Computed values

With r²SCAN, we obtain for the (100) surface of FeTa2O6 (space group P42/mnm) a surface energy of 1.15 J/m².
With RPBE, we obtain for tetragonal ThGa2(112) surface (space group #141) an adsorption energy of O by RPBE of -1.82 eV, an adsorption energy of CO by RPBE of -0.93 eV and an adsorption energy of O less that of CO by RPBE of -0.88 eV.
With r²SCAN, we obtain for antiperovskite Y3InC(100) surface a surface energy of 1.25 J/m².
Calculations on Sr16Y7AlTa8O48 (space group I4/m) with r²SCAN yield a net moment of 0.00 μB per atom.
Calculations on InCrO3 (space group Pnma) with r²SCAN yield a bulk modulus of 214 GPa.
Calculations on tetragonal Ba3Nb4O12 (space group #123) with r²SCAN yield a bulk modulus of 193 GPa.
Calculations on CaZnOS (space group P63mc) with HSE yield an energy of formation of -1.98 eV per atom.
Calculations on trigonal Pd3Au2Bi (space group #164) with r²SCAN yield a density of 14.56 g/cm³, an energy above competing phases of 20 meV/atom, a cohesive energy of 3.72 eV/atom and a states at Fermi level of 0.40 per eV per atom.
Calculations on Ti7SiN8 (space group Fm-3m) with r²SCAN yield a shear modulus of 177 GPa and a Young's modulus of 441 GPa.
Calculations on Cd2AuInSe2S2 (space group Cm) with r²SCAN+rVV10 yield a volume of 26.4 Å³ per atom.
Calculations on cubic ordered Mg0.25Hg0.75Te(110) surface (space group #215) with HSE06, as a correction to r²SCAN+rVV10 yield an ionisation energy by HSE06 of 5.53 eV and an electron affinity by HSE06 of 4.76 eV.
As measured, Bi2O3 (P21/c) has a band gap of 2.8 eV (approximate). With HSE06+D3, we obtain for alpha-Bi2O3 (space group P21/c) a calculated band gap of 3.32 eV.
Calculations on tetragonal Ga2GeTe (space group #122) with HSEsol yield a volume of 25.9 Å³ per atom.
Calculations on monoclinic Y2O2(TeO3) (space group #14) with HSE yield a calculated least direct gap of 4.82 eV and a calculated band gap with spin-orbit coupling of 4.78 eV.
With the study of a defect (r²SCAN, against HSE06's band edges, with one trapped carrier's self-interaction removed), we obtain for a Ga atom occupying a Si lattice site in zinc silicate phase IV a defect's formation energy in mid-gap, under the growth that favours it of 1.72 eV.
Calculations on Zr3SiO8 (space group I-42m) with G0W0@r²SCAN (with r²SCAN's spin-orbit coupling added) yield a calculated least direct gap by G0W0 with spin-orbit coupling of 6.34 eV and a calculated excess of the least direct gap over the band gap by G0W0 with spin-orbit coupling of 0.20 eV.
Calculations on CrB-type scandium monosilicide(101) surface (space group #63) with r²SCAN+rVV10 yield a surface energy of 1.50 J/m².
Calculations on monoclinic Mn2Fe3Al4 (space group #12) with r²SCAN (remark: the magnetic order is undecided) yield a largest atomic moment of 3.20 μB, a magnetisation of 0.00 T, a size of the spin polarisation at Fermi level of 0.00 % and a lead of parallel spins over the best other order of -3 meV per magnetic atom.
With r²SCAN+rVV10, we obtain for monoclinic Li2Mg (space group #12) an energy of formation of -0.03 eV per atom.
With HSE, we obtain for perovskite SrVO3 a calculated least direct gap of 2.27 eV.
With r²SCAN, we obtain for orthorhombic DyMg2Ru (space group #62) a density of 6.18 g/cm³, an energy above competing phases of 30 meV/atom and a states at Fermi level of 0.54 per eV per atom.
With r²SCAN+rVV10, we obtain for SrRhSb (space group P21/c) an elongation of the equilibrium shape of 1.03, a flatness of the equilibrium shape of 1.41, a share of the equilibrium shape on its main form of face of 28 %, a mean surface energy of the equilibrium shape of 0.954 J/m², a formation energy of a 5 nm particle of -0.660 eV per atom and a sphericity of the equilibrium shape of 0.92.
With the study of a defect in DD-RSH-CAM (with r²SCAN's lattice and size correction), we obtain for H at an interstitial site in rhombohedral LaBiO3 (space group #161) a defect's donor level by DD-RSH-CAM, below the conduction-band bottom of 1.60 eV, a defect's acceptor level by DD-RSH-CAM, above the valence-band top of 3.71 eV, a defect's deepest level by DD-RSH-CAM, from the nearer band edge of 1.60 eV and a formation energy of interstitial H⁺ at the valence-band top, from H2 gas, by DD-RSH-CAM of -2.21 eV.
With r²SCAN+U, we obtain for monoclinic Pb2MgTeO6(110) surface (space group #12) (a different cut) (remark: may be polar) a surface energy of 1.45 J/m².
Calculations on ScTaB4 (space group Immm) with r²SCAN+rVV10 yield an elongation of the equilibrium shape of 1.01, a flatness of the equilibrium shape of 1.021, a mean surface energy of the equilibrium shape of 3.27 J/m², a formation energy of a 5 nm particle of -0.721 eV per atom and a sphericity of the equilibrium shape of 0.92.
With phonons alone in r²SCAN, at 300 K, we obtain for CaCu5-type LaCu5 a mean free path of electrons at 300 K in r2SCAN of 5.1 nm.
Calculations on tetragonal Ti2CuGa (space group #123) with r²SCAN yield a volume of 14.9 Å³ per atom.
Calculations on monoclinic La16OsO16Se3S8 (space group #8) with HSE yield a calculated band gap of 1.83 eV.
With r²SCAN, we obtain for tetragonal Cu2GaBS4 (space group #82) (remark: no self-trapped carrier was found) a hole self-trapping energy of 0.00 eV.
With r²SCAN, we obtain for interstitial H in MnNi7 (space group Fm-3m) a binding energy of one added H atom of -0.10 eV and a volume that one added H atom takes up of 2.1 Å³.
As measured, UGe3 (Pm-3m) has a volume of 18.60 Å³/atom (diffraction). With r²SCAN, we obtain for monoclinic UGe3 (space group #12) a volume of 20.1 Å³ per atom.
With r²SCAN, we obtain for rhombohedral W9C4 (space group #155) an energy of formation of 0.01 eV per atom.